First-principles data

Within vdW-DF-cx, rhombohedral tungsten(IV) sulfide is found to have an average volume per atom of 17.6 Å3/atom. As measured, it has a volume of 17.74 Å³/atom (diffraction).
Within HSE06 hybrid DFT, TiRuFeGe (F-43m) is found to have a cell length a of 5.891 Å, a density of 9.013 g/cm3, an average nearest-neighbor distance ⟨d_NN⟩ of 2.551 Å, a shortest Ge–neighbor distance in the first coordination shell of 2.551 Å and a distance from germanium to the furthest atom in its first coordination sphere of 2.551 Å.